Computed values

Calculations on Ge2SiN4 (#9) ([010] axis strained uniaxially by -1%) with DFT-r2SCAN (remark: without LO-TO splitting) yield a maximum zone-center phonon frequency (no LO-TO splitting) of 912 1/cm. With DFT-PBEsol, we obtain for CdZnGa4O8 (#216) (remark: without LO-TO splitting) a maximum zone-center phonon frequency (no LO-TO splitting) of 737 1/cm. With DFT-PBEsol, we obtain for NiAl7 (I4/mmm) (+3.6% biaxial strain in the (001) plane) (remark: without LO-TO splitting) a maximum zone-center phonon frequency (no LO-TO splitting) of 345 1/cm. Calculations on theta-Al2O3 with MACE-MPA-0 (machine-learned potential) (remark: without LO-TO splitting) yield a maximum zone-center phonon frequency (no LO-TO splitting) of 796 1/cm. In experiments on Al2O3 (corundum, R-3c), the highest zone-centre phonon is 751 cm⁻¹ (ceramic, Raman backscattering).